DFT results

ErMnSi (Pnma) | GGA-PBE | lattice parameter a 6.888 angstrom | lattice parameter b 4.076 angstrom | unit-cell parameter c 7.674 angstrom
AlB4N5 (#8), pressure: 8 GPa | rev-vdW-DF2 | lattice parameter a 9.524 angstrom | lattice parameter b 2.587 angstrom | unit-cell parameter c 8.047 angstrom | calculated density 2.834 g/cm^3 | average nearest-neighbour interatomic distance 1.462 angstrom | shortest Al–X distance (X in the first shell) 1.724 angstrom
MoB-type tungsten monoboride | r²SCAN | lattice parameter a 3.133 angstrom | unit-cell parameter c 16.90 angstrom | calculated density 15.59 g/cm^3 | average nearest-neighbour interatomic distance 2.103 angstrom | shortest W–X distance (X in the first shell) 2.320 angstrom | longest W bond length in the first coordination shell 2.484 angstrom; vs observed: a = 3.116, c = 16.91 Å, density 16 g/cm³ (tetragonal, X-ray density)
Co4Fe5Ni3Pt2 (#99), +3% axial strain in the [001] direction | GGA-PBE | lattice parameter a 2.848 angstrom | unit-cell parameter c 20.89 angstrom | calculated density 10.60 g/cm^3 | average nearest-neighbour interatomic distance 2.466 angstrom | shortest Pt–X distance (X in the first shell) 2.652 angstrom | longest Pt bond length in the first coordination shell 3.100 angstrom
orthorhombic nickel germanide, +0.8% biaxial strain parallel to (010) | GGA-PBE | lattice parameter a 5.445 angstrom | lattice parameter b 3.444 angstrom | unit-cell parameter c 5.896 angstrom | calculated density 7.889 g/cm^3 | average nearest-neighbour interatomic distance 2.361 angstrom | shortest Ni–X distance (X in the first shell) 2.361 angstrom; vs observed: NiGe (Pnma): a = 5.381, b = 3.428, c = 5.811 Å (diffraction, on the paper's own axes)
Cr4FeO8Pb (#119) | PBE+U | lattice parameter a 6.213 angstrom | unit-cell parameter c 8.853 angstrom
SnGe2Si (Cm), +1.5% uniaxial strain along [100] | GGA-PBE | lattice parameter a 14.05 angstrom | lattice parameter b 4.177 angstrom | unit-cell parameter c 7.223 angstrom | calculated density 4.652 g/cm^3 | average nearest-neighbour interatomic distance 2.517 angstrom | shortest Si–X distance (X in the first shell) 2.463 angstrom
phosphorus pentafluoride (#194) | r2SCAN+D3(BJ) (remark: doubtful) | lattice parameter a 5.380 angstrom | unit-cell parameter c 5.937 angstrom; vs observed: a = 5.563, c = 6.176 Å (hexagonal, frozen solid)
Sr2ZrSnO6 (P4/mmm) | GGA-PBEsol | lattice parameter a 4.111 angstrom | unit-cell parameter c 8.154 angstrom | calculated density 5.798 g/cm^3 | average nearest-neighbour interatomic distance 2.207 angstrom
Cl2MoP2W (#187) | rev-vdW-DF2 | lattice parameter a 3.027 angstrom | unit-cell parameter c 13.10 angstrom | calculated density 6.590 g/cm^3 | average nearest-neighbour interatomic distance 2.508 angstrom
TiCr4Re24 (I-43m) | GGA-PBE | lattice parameter a 9.580 angstrom
Mn2OS (P21/m) | GGA-PBEsol | lattice parameter a 5.680 angstrom | lattice parameter b 3.258 angstrom | unit-cell parameter c 6.298 angstrom | calculated density 4.978 g/cm^3 | average nearest-neighbour interatomic distance 2.159 angstrom | angle β between the conventional lattice vectors a and c 115.3 degrees
B32 lithium aluminide | GGA-PBEsol | lattice parameter a 6.313 angstrom | calculated density 1.791 g/cm^3 | average nearest-neighbour interatomic distance 2.733 angstrom; vs observed: a = 6.37 Å (δ, cubic), density 1.725 g/cm³ (δ, cubic)
Ag2Cd (I4/mmm), -0.75% biaxial strain in the (001) plane | GGA-PBEsol | lattice parameter a 3.360 angstrom | unit-cell parameter c 9.339 angstrom | calculated density 10.34 g/cm^3 | average nearest-neighbour interatomic distance 2.831 angstrom | shortest Cd–X distance (X in the first shell) 2.850 angstrom | longest Cd bond length in the first coordination shell 3.360 angstrom
GeN4Si2 (#11) | DFT-LDA | lattice parameter a 7.701 angstrom | lattice parameter b 2.950 angstrom | unit-cell parameter c 7.732 angstrom | calculated density 4.021 g/cm^3 | average nearest-neighbour interatomic distance 1.740 angstrom | angle β between the conventional lattice vectors a and c 119.6 degrees
zirconium trichloride (#193), -2% biaxial strain parallel to (11-20) | PBE+D3(BJ) | lattice parameter a 6.253 angstrom | unit-cell parameter c 5.887 angstrom | calculated density 3.243 g/cm^3 | average nearest-neighbour interatomic distance 2.537 angstrom | shortest Cl–X distance (X in the first shell) 2.536 angstrom | longest Cl bond length in the first coordination shell 2.540 angstrom; vs observed: unstrained ZrCl3 (P63/mcm): a = 6.383, c = 6.139 Å; unstrained ZrCl3 (hexagonal): density 3 g/cm³